Relaxed structures from a DFT study of K on W's site in WSe2 (P63/mmc)

They can include metastable forms and reference structures, such as a clean host or a free molecule. Learned potentials proposed many of the starting structures, and made any amorphous part.

A periodic cell (KSe36W17, net moment 3 μB), relaxed in HSE06:
54
Lattice="9.9001 0 0 4.95 8.5737 0 0 0 13.1509" pbc="T T T"
Se 1.92 0.752 1.548
Se 8.041 0.827 1.542
Se 8.315 6.704 1.536
Se 4.962 0.928 1.612
Se 9.862 4.156 1.551
Se 11.53 6.686 1.606
Se 3.287 3.804 1.679
Se 6.638 3.801 1.684
Se 4.961 6.708 1.684
K 9.958 1.942 3.199
W 3.383 1.846 3.298
W 6.531 1.838 3.3
W 4.963 4.77 3.3
W 8.243 4.933 3.304
W 11.542 4.865 3.302
W 6.75 7.53 3.299
W 9.895 7.614 3.298
W 13.102 7.591 3.293
Se 3.29 3.803 4.92
Se 6.638 3.801 4.918
Se 4.962 6.712 4.911
Se 1.859 0.797 4.995
Se 4.958 0.928 4.986
Se 8.098 0.864 4.993
Se 9.871 4.074 5
Se 11.535 6.691 4.992
Se 8.311 6.704 5.053
Se 3.31 1.912 8.21
Se 6.612 1.911 8.209
Se 9.911 1.911 8.208
Se 4.961 4.769 8.207
Se 8.262 4.769 8.212
Se 11.56 4.768 8.21
Se 6.61 7.628 8.212
Se 9.913 7.63 8.214
Se 13.213 7.628 8.209
W 1.665 0.965 9.862
W 4.967 0.968 9.861
W 8.266 0.964 9.862
W 3.317 3.821 9.86
W 6.614 3.821 9.859
W 9.916 3.82 9.861
W 4.965 6.677 9.86
W 8.266 6.679 9.86
W 11.57 6.678 9.859
Se 3.311 1.913 11.512
Se 6.611 1.913 11.512
Se 9.91 1.911 11.517
Se 4.961 4.769 11.512
Se 8.259 4.769 11.508
Se 11.563 4.769 11.51
Se 6.61 7.626 11.509
Se 9.914 7.628 11.508
Se 13.212 7.625 11.511

A periodic cell (KSe36W17, charge +1), relaxed in DD-RSH-CAM:
54
Lattice="9.9001 0 0 4.95 8.5737 0 0 0 13.1509" pbc="T T T"
Se 2.075 0.696 1.487
Se 7.857 0.723 1.482
Se 9.882 4.303 1.491
Se 4.971 0.922 1.624
Se 8.296 6.704 1.621
Se 11.523 6.698 1.62
Se 3.255 3.782 1.711
Se 6.623 3.78 1.724
Se 4.942 6.706 1.722
K 9.912 1.911 2.755
W 3.397 1.817 3.347
W 8.243 4.891 3.338
W 11.521 4.896 3.342
W 6.713 7.55 3.343
W 9.908 7.625 3.338
W 13.078 7.573 3.34
W 6.503 1.822 3.359
W 4.936 4.753 3.354
Se 1.729 0.893 4.934
Se 8.208 0.927 4.917
Se 9.894 3.912 4.933
Se 3.245 3.784 4.963
Se 6.634 3.792 4.973
Se 4.947 6.706 4.97
Se 4.952 0.921 5.068
Se 8.285 6.683 5.068
Se 11.531 6.693 5.067
Se 3.296 1.901 8.21
Se 6.603 1.898 8.207
Se 9.899 1.905 8.215
Se 4.946 4.76 8.2
Se 8.255 4.757 8.204
Se 11.544 4.758 8.207
Se 6.6 7.626 8.208
Se 9.899 7.621 8.212
Se 13.196 7.625 8.206
W 1.653 0.959 9.868
W 4.957 0.961 9.859
W 8.258 0.957 9.866
W 3.306 3.816 9.857
W 6.603 3.816 9.852
W 9.904 3.818 9.867
W 4.954 6.672 9.852
W 8.254 6.669 9.855
W 11.555 6.671 9.857
Se 3.303 1.909 11.515
Se 6.598 1.91 11.511
Se 9.899 1.905 11.527
Se 4.949 4.764 11.51
Se 8.24 4.764 11.51
Se 11.554 4.766 11.512
Se 6.595 7.612 11.509
Se 9.898 7.618 11.51
Se 13.2 7.613 11.51

A periodic cell (KSe36W17, net moment 1 μB), relaxed in DD-RSH-CAM:
54
Lattice="9.9001 0 0 4.95 8.5737 0 0 0 13.1509" pbc="T T T"
Se 1.978 0.732 1.499
Se 7.951 0.774 1.501
Se 9.878 4.22 1.5
Se 4.959 0.922 1.626
Se 8.3 6.702 1.603
Se 11.524 6.699 1.622
Se 3.228 3.767 1.717
Se 6.624 3.79 1.696
Se 4.944 6.682 1.691
K 9.929 1.932 2.977
W 3.383 1.791 3.339
W 6.524 1.827 3.325
W 4.931 4.742 3.323
W 8.241 4.907 3.303
W 11.5 4.896 3.332
W 6.709 7.539 3.296
W 9.905 7.625 3.33
W 13.102 7.583 3.315
Se 3.244 3.78 4.938
Se 6.631 3.799 4.937
Se 4.953 6.689 4.934
Se 1.785 0.855 4.975
Se 4.973 0.926 5.04
Se 8.169 0.902 4.957
Se 9.885 3.994 4.981
Se 8.275 6.691 5.047
Se 11.541 6.704 5.038
Se 3.296 1.901 8.208
Se 6.601 1.901 8.208
Se 9.9 1.904 8.213
Se 4.947 4.761 8.201
Se 8.251 4.76 8.207
Se 11.545 4.76 8.206
Se 6.598 7.624 8.21
Se 9.899 7.621 8.21
Se 13.198 7.624 8.207
W 1.654 0.957 9.868
W 4.955 0.959 9.861
W 8.256 0.957 9.866
W 3.305 3.815 9.858
W 6.602 3.815 9.857
W 9.905 3.816 9.866
W 4.953 6.67 9.857
W 8.252 6.671 9.86
W 11.556 6.671 9.86
Se 3.302 1.907 11.516
Se 6.597 1.907 11.515
Se 9.898 1.906 11.526
Se 4.947 4.761 11.514
Se 8.242 4.763 11.513
Se 11.554 4.764 11.514
Se 6.596 7.613 11.514
Se 9.899 7.619 11.513
Se 13.2 7.615 11.514

A periodic cell (KSe36W17, charge -1), relaxed in DD-RSH-CAM:
54
Lattice="9.9001 0 0 4.95 8.5737 0 0 0 13.1509" pbc="T T T"
Se 1.917 0.782 1.531
Se 9.893 4.144 1.531
Se 8.069 0.845 1.564
Se 4.983 0.931 1.569
Se 8.312 6.705 1.579
Se 11.546 6.718 1.573
Se 3.215 3.761 1.708
Se 6.63 3.803 1.675
Se 4.956 6.683 1.669
K 9.968 1.956 3.236
W 3.423 1.764 3.3
W 6.523 1.839 3.292
W 4.936 4.748 3.292
W 8.236 4.917 3.29
W 11.495 4.943 3.297
W 6.716 7.529 3.28
W 9.931 7.643 3.294
W 13.117 7.579 3.29
Se 3.223 3.767 4.885
Se 6.631 3.804 4.907
Se 4.961 6.688 4.907
Se 1.89 0.804 5.02
Se 4.993 0.929 5.021
Se 8.104 0.864 4.988
Se 9.895 4.106 5.033
Se 8.303 6.706 5.007
Se 11.552 6.72 5.016
Se 3.311 1.911 8.207
Se 6.612 1.911 8.208
Se 9.912 1.911 8.206
Se 4.959 4.768 8.204
Se 8.258 4.768 8.207
Se 11.561 4.769 8.206
Se 6.609 7.627 8.209
Se 9.911 7.629 8.211
Se 13.212 7.629 8.206
W 1.667 0.963 9.864
W 4.967 0.967 9.863
W 8.268 0.965 9.863
W 3.317 3.821 9.861
W 6.613 3.821 9.863
W 9.916 3.824 9.862
W 4.965 6.676 9.861
W 8.264 6.678 9.862
W 11.57 6.678 9.861
Se 3.312 1.911 11.518
Se 6.612 1.911 11.519
Se 9.912 1.913 11.521
Se 4.958 4.767 11.52
Se 8.258 4.769 11.515
Se 11.563 4.77 11.516
Se 6.609 7.623 11.517
Se 9.913 7.626 11.514
Se 13.212 7.627 11.517

A periodic cell (KSe36W17, charge -2, net moment 1 μB), relaxed in DD-RSH-CAM:
54
Lattice="9.9001 0 0 4.95 8.5737 0 0 0 13.1509" pbc="T T T"
Se 1.867 0.811 1.531
Se 8.061 0.844 1.549
Se 9.888 4.08 1.53
Se 4.957 0.933 1.584
Se 8.288 6.692 1.578
Se 11.532 6.692 1.583
Se 3.257 3.786 1.679
Se 6.628 3.797 1.668
Se 4.951 6.698 1.662
W 3.38 1.81 3.285
W 6.521 1.839 3.284
K 9.924 1.927 3.283
W 4.947 4.765 3.284
W 8.255 4.899 3.286
W 11.506 4.885 3.285
W 6.707 7.556 3.281
W 9.902 7.624 3.284
W 13.106 7.577 3.284
Se 3.257 3.786 4.89
Se 6.627 3.796 4.901
Se 4.953 6.699 4.906
Se 1.868 0.811 5.035
Se 8.063 0.843 5.018
Se 4.959 0.93 4.985
Se 9.887 4.078 5.042
Se 8.286 6.694 4.991
Se 11.534 6.69 4.985
Se 3.299 1.905 8.202
Se 6.599 1.904 8.203
Se 9.9 1.904 8.2
Se 4.948 4.762 8.2
Se 8.247 4.762 8.202
Se 11.549 4.762 8.2
Se 6.597 7.62 8.204
Se 9.899 7.622 8.206
Se 13.199 7.622 8.201
W 1.656 0.956 9.861
W 4.953 0.961 9.861
W 8.254 0.956 9.86
W 3.304 3.814 9.86
W 6.602 3.814 9.86
W 9.904 3.817 9.859
W 4.953 6.67 9.859
W 8.25 6.67 9.859
W 11.557 6.67 9.859
Se 3.298 1.904 11.519
Se 6.601 1.903 11.519
Se 9.899 1.905 11.519
Se 4.948 4.761 11.519
Se 8.248 4.761 11.516
Se 11.55 4.762 11.517
Se 6.598 7.619 11.517
Se 9.9 7.619 11.513
Se 13.199 7.62 11.517

A periodic cell (KSe36W17, charge -3, net moment 2 μB), relaxed in DD-RSH-CAM:
54
Lattice="9.9001 0 0 4.95 8.5737 0 0 0 13.1509" pbc="T T T"
Se 1.861 0.824 1.528
Se 8.071 0.852 1.543
Se 9.896 4.071 1.528
Se 4.966 0.927 1.562
Se 8.282 6.692 1.592
Se 11.534 6.707 1.569
Se 3.244 3.778 1.692
Se 6.624 3.799 1.671
Se 4.95 6.691 1.671
W 3.406 1.79 3.285
W 6.505 1.837 3.282
K 9.924 1.924 3.283
W 4.939 4.755 3.284
W 8.256 4.881 3.285
W 11.506 4.912 3.283
W 6.696 7.566 3.283
W 9.915 7.636 3.284
W 13.104 7.572 3.286
Se 3.243 3.78 4.876
Se 6.625 3.798 4.894
Se 4.951 6.69 4.901
Se 1.863 0.825 5.038
Se 8.074 0.849 5.025
Se 4.97 0.925 5.006
Se 9.895 4.068 5.041
Se 8.282 6.692 4.976
Se 11.534 6.702 5
Se 3.3 1.904 8.202
Se 6.6 1.903 8.202
Se 9.9 1.905 8.202
Se 4.949 4.763 8.199
Se 8.247 4.761 8.201
Se 11.549 4.762 8.199
Se 6.597 7.621 8.203
Se 9.898 7.622 8.206
Se 13.199 7.625 8.198
W 1.655 0.955 9.86
W 4.953 0.96 9.862
W 8.254 0.956 9.86
W 3.305 3.814 9.86
W 6.6 3.812 9.86
W 9.903 3.817 9.86
W 4.951 6.67 9.859
W 8.248 6.669 9.86
W 11.557 6.67 9.858
Se 3.298 1.903 11.521
Se 6.603 1.901 11.522
Se 9.9 1.905 11.518
Se 4.95 4.762 11.521
Se 8.248 4.761 11.517
Se 11.55 4.763 11.517
Se 6.597 7.62 11.519
Se 9.9 7.618 11.514
Se 13.199 7.622 11.517

A periodic cell (KSe36W17, charge -4, net moment 1 μB), relaxed in DD-RSH-CAM:
54
Lattice="9.9001 0 0 4.95 8.5737 0 0 0 13.1509" pbc="T T T"
Se 1.859 0.831 1.527
Se 8.069 0.852 1.542
Se 9.888 4.027 1.528
Se 4.966 0.93 1.584
Se 8.28 6.666 1.593
Se 11.521 6.686 1.558
Se 3.251 3.793 1.684
Se 6.595 3.814 1.651
Se 4.944 6.72 1.678
W 3.392 1.819 3.287
W 6.511 1.876 3.28
K 9.921 1.899 3.308
W 4.935 4.775 3.285
W 8.233 4.846 3.282
W 11.501 4.902 3.284
W 6.721 7.578 3.287
W 9.915 7.606 3.284
W 13.061 7.567 3.288
Se 3.25 3.793 4.887
Se 6.598 3.813 4.91
Se 4.945 6.715 4.899
Se 8.056 0.84 5.04
Se 4.972 0.927 4.983
Se 8.281 6.663 4.974
Se 11.52 6.683 5.011
Se 1.876 0.82 5.06
Se 9.888 4.042 5.054
Se 3.301 1.906 8.198
Se 6.6 1.903 8.197
Se 9.902 1.906 8.196
Se 4.95 4.765 8.19
Se 8.245 4.761 8.194
Se 11.549 4.761 8.192
Se 6.596 7.615 8.195
Se 9.9 7.622 8.201
Se 13.199 7.624 8.192
W 1.658 0.95 9.857
W 4.956 0.961 9.861
W 8.254 0.956 9.858
W 3.304 3.818 9.859
W 6.599 3.811 9.858
W 9.903 3.82 9.859
W 4.952 6.669 9.859
W 8.247 6.668 9.858
W 11.558 6.665 9.857
Se 3.298 1.904 11.522
Se 6.605 1.901 11.525
Se 9.902 1.904 11.518
Se 4.951 4.763 11.527
Se 8.243 4.76 11.521
Se 11.548 4.762 11.523
Se 6.597 7.617 11.522
Se 9.901 7.617 11.516
Se 13.199 7.622 11.52

A periodic cell (KSe36W17, charge -5), relaxed in DD-RSH-CAM:
54
Lattice="9.9001 0 0 4.95 8.5737 0 0 0 13.1509" pbc="T T T"
Se 1.852 0.849 1.534
Se 8.073 0.853 1.512
Se 9.912 4.049 1.532
Se 4.974 0.936 1.569
Se 8.283 6.695 1.604
Se 11.553 6.707 1.58
Se 3.276 3.797 1.681
Se 6.631 3.81 1.66
Se 4.966 6.695 1.671
W 3.409 1.816 3.286
W 6.512 1.853 3.281
K 9.898 1.905 3.289
W 4.96 4.766 3.287
W 8.276 4.87 3.281
W 11.528 4.899 3.286
W 6.696 7.585 3.293
W 9.923 7.639 3.287
W 13.123 7.568 3.294
Se 3.276 3.796 4.891
Se 6.638 3.807 4.899
Se 4.965 6.687 4.918
Se 1.857 0.845 5.045
Se 4.98 0.936 5.001
Se 9.912 4.047 5.04
Se 8.285 6.691 4.97
Se 11.549 6.701 4.997
Se 8.074 0.847 5.063
Se 3.313 1.913 8.197
Se 6.615 1.908 8.195
Se 9.917 1.917 8.204
Se 4.966 4.773 8.188
Se 8.254 4.77 8.196
Se 11.566 4.771 8.196
Se 6.606 7.619 8.195
Se 9.915 7.63 8.202
Se 13.212 7.634 8.19
W 1.677 0.953 9.86
W 4.966 0.971 9.863
W 8.265 0.963 9.862
W 3.324 3.825 9.862
W 6.609 3.815 9.862
W 9.914 3.837 9.864
W 4.96 6.675 9.863
W 8.258 6.675 9.863
W 11.573 6.675 9.861
Se 3.313 1.913 11.53
Se 6.617 1.908 11.536
Se 9.918 1.915 11.52
Se 4.967 4.772 11.537
Se 8.251 4.77 11.528
Se 11.566 4.771 11.527
Se 6.608 7.623 11.53
Se 9.915 7.63 11.523
Se 13.211 7.633 11.528

A periodic cell (KSe36W17, charge -1), relaxed in DD-RSH-CAM:
54
Lattice="9.9001 0 0 4.95 8.5737 0 0 0 13.1509" pbc="T T T"
Se 1.858 0.821 1.542
Se 8.041 0.831 1.539
Se 9.888 4.064 1.546
Se 4.944 0.934 1.602
Se 8.285 6.69 1.571
Se 11.526 6.675 1.597
Se 3.287 3.806 1.662
Se 6.639 3.796 1.666
Se 4.954 6.714 1.667
W 3.358 1.846 3.283
W 6.526 1.834 3.285
K 9.899 1.906 3.292
W 4.961 4.771 3.284
W 11.526 4.847 3.285
W 8.273 4.893 3.286
W 6.726 7.576 3.282
W 9.891 7.614 3.284
W 13.094 7.59 3.283
Se 3.287 3.804 4.906
Se 6.638 3.795 4.903
Se 4.955 6.715 4.899
Se 1.864 0.816 5.027
Se 8.036 0.828 5.033
Se 4.943 0.932 4.965
Se 9.889 4.067 5.029
Se 8.285 6.69 4.996
Se 11.527 6.675 4.97
Se 3.3 1.905 8.204
Se 6.598 1.904 8.204
Se 9.9 1.904 8.201
Se 4.949 4.763 8.202
Se 8.247 4.763 8.203
Se 11.55 4.762 8.202
Se 6.598 7.62 8.205
Se 9.899 7.622 8.207
Se 13.199 7.621 8.203
W 1.655 0.957 9.86
W 4.954 0.96 9.86
W 8.254 0.957 9.859
W 3.305 3.815 9.859
W 6.603 3.814 9.859
W 9.905 3.816 9.858
W 4.954 6.671 9.859
W 8.252 6.671 9.859
W 11.557 6.671 9.859
Se 3.299 1.905 11.517
Se 6.599 1.904 11.516
Se 9.899 1.906 11.517
Se 4.949 4.762 11.517
Se 8.249 4.762 11.513
Se 11.55 4.762 11.514
Se 6.598 7.619 11.515
Se 9.9 7.62 11.512
Se 13.199 7.62 11.515

A periodic cell (KSe36W17, charge +1, net moment 2 μB), relaxed in DD-RSH-CAM:
54
Lattice="9.9001 0 0 4.95 8.5737 0 0 0 13.1509" pbc="T T T"
Se 1.897 0.763 1.55
Se 8.303 6.71 1.515
Se 8.081 0.842 1.554
Se 4.99 0.922 1.575
Se 9.849 4.145 1.559
Se 11.526 6.706 1.572
Se 3.228 3.772 1.681
Se 6.62 3.794 1.668
Se 4.95 6.681 1.657
W 3.398 1.777 3.275
W 6.525 1.835 3.3
K 9.961 1.953 3.284
W 4.934 4.749 3.285
W 8.206 4.942 3.288
W 11.493 4.915 3.294
W 6.728 7.495 3.283
W 9.903 7.625 3.285
W 13.103 7.586 3.27
Se 3.229 3.769 4.888
Se 6.615 3.804 4.914
Se 4.944 6.689 4.902
Se 1.897 0.75 5.006
Se 4.966 0.918 4.997
Se 8.072 0.857 5.015
Se 9.862 4.134 5.024
Se 11.54 6.722 4.997
Se 8.309 6.7 5.055
Se 3.298 1.902 8.207
Se 6.598 1.903 8.206
Se 9.898 1.903 8.202
Se 4.945 4.76 8.204
Se 8.247 4.761 8.209
Se 11.545 4.76 8.206
Se 6.595 7.619 8.209
Se 9.9 7.623 8.212
Se 13.201 7.62 8.206
W 1.653 0.957 9.86
W 4.955 0.96 9.861
W 8.256 0.958 9.859
W 3.303 3.814 9.859
W 6.601 3.814 9.858
W 9.904 3.813 9.859
W 4.952 6.669 9.86
W 8.253 6.672 9.859
W 11.558 6.672 9.857
Se 3.295 1.901 11.513
Se 6.6 1.906 11.513
Se 9.898 1.904 11.516
Se 4.945 4.759 11.514
Se 8.246 4.76 11.508
Se 11.547 4.762 11.511
Se 6.596 7.619 11.509
Se 9.902 7.62 11.507
Se 13.198 7.619 11.511

A periodic cell (KSe36W17, charge -2, net moment 3 μB), relaxed in DD-RSH-CAM:
54
Lattice="9.9001 0 0 4.95 8.5737 0 0 0 13.1509" pbc="T T T"
Se 1.853 0.832 1.524
Se 8.06 0.844 1.519
Se 9.896 4.056 1.526
Se 4.959 0.931 1.591
Se 8.277 6.689 1.594
Se 11.534 6.694 1.591
Se 3.269 3.795 1.67
Se 6.629 3.798 1.667
Se 4.951 6.702 1.669
W 3.37 1.824 3.284
W 6.526 1.834 3.283
K 9.901 1.908 3.284
W 4.947 4.761 3.284
W 8.274 4.866 3.284
W 11.514 4.867 3.285
W 6.699 7.59 3.285
W 9.904 7.625 3.284
W 13.101 7.591 3.286
Se 3.27 3.794 4.899
Se 6.63 3.797 4.9
Se 4.952 6.701 4.902
Se 1.853 0.831 5.043
Se 8.061 0.843 5.05
Se 4.961 0.929 4.977
Se 9.897 4.053 5.043
Se 8.278 6.687 4.975
Se 11.534 6.691 4.978
Se 3.3 1.905 8.202
Se 6.6 1.904 8.203
Se 9.9 1.905 8.2
Se 4.949 4.763 8.199
Se 8.247 4.762 8.202
Se 11.55 4.762 8.201
Se 6.597 7.621 8.203
Se 9.898 7.621 8.206
Se 13.2 7.622 8.201
W 1.655 0.956 9.86
W 4.954 0.96 9.86
W 8.255 0.957 9.86
W 3.305 3.815 9.859
W 6.602 3.814 9.859
W 9.904 3.816 9.859
W 4.953 6.67 9.86
W 8.25 6.67 9.86
W 11.557 6.671 9.859
Se 3.299 1.905 11.519
Se 6.601 1.904 11.519
Se 9.9 1.905 11.519
Se 4.949 4.762 11.52
Se 8.248 4.761 11.516
Se 11.55 4.763 11.516
Se 6.598 7.62 11.517
Se 9.899 7.619 11.513
Se 13.2 7.621 11.517

A periodic cell (KSe36W17, net moment 3 μB), relaxed in DD-RSH-CAM:
54
Lattice="9.9001 0 0 4.95 8.5737 0 0 0 13.1509" pbc="T T T"
Se 1.92 0.754 1.542
Se 8.042 0.827 1.535
Se 9.863 4.155 1.545
Se 8.314 6.704 1.534
Se 4.963 0.929 1.609
Se 11.531 6.687 1.603
Se 3.288 3.804 1.675
Se 6.638 3.801 1.679
Se 4.961 6.707 1.678
K 9.958 1.942 3.2
W 3.38 1.846 3.297
W 6.534 1.841 3.301
W 4.964 4.77 3.3
W 8.242 4.931 3.303
W 11.54 4.863 3.302
W 6.746 7.53 3.298
W 9.895 7.614 3.298
W 13.106 7.593 3.293
Se 3.291 3.804 4.923
Se 6.637 3.802 4.924
Se 4.962 6.711 4.917
Se 1.859 0.796 5.002
Se 4.959 0.929 4.988
Se 8.099 0.865 5.001
Se 9.871 4.073 5.007
Se 11.536 6.692 4.995
Se 8.31 6.704 5.056
Se 3.31 1.911 8.206
Se 6.612 1.911 8.205
Se 9.911 1.911 8.204
Se 4.96 4.769 8.203
Se 8.261 4.769 8.208
Se 11.56 4.767 8.206
Se 6.61 7.628 8.208
Se 9.913 7.63 8.21
Se 13.212 7.628 8.204
W 1.665 0.965 9.863
W 4.967 0.968 9.861
W 8.266 0.964 9.862
W 3.317 3.821 9.86
W 6.614 3.821 9.859
W 9.916 3.82 9.861
W 4.965 6.677 9.86
W 8.266 6.679 9.86
W 11.57 6.678 9.859
Se 3.31 1.912 11.516
Se 6.611 1.913 11.516
Se 9.91 1.911 11.521
Se 4.961 4.769 11.517
Se 8.258 4.769 11.512
Se 11.563 4.769 11.514
Se 6.61 7.625 11.513
Se 9.914 7.628 11.511
Se 13.212 7.625 11.515
